Calculated properties

RbCs5P2 [P3m1] | r2SCAN meta-GGA | average volume per atom: 45 A^3/atom
Sc3SeP2 [Immm] | r2SCAN meta-GGA | average volume per atom: 19 A^3/atom
stannite Cu$_2$ZnGeSe$_4$ [I-42m] | PET-OMAD-S (machine-learned potential) | average volume per atom: 21 A^3/atom [measured: volume = 21.73 Å³/atom (diffraction)]
Co$_3$Ir [P-6m2] | DFT (PBEsol) | average volume per atom: 12 A^3/atom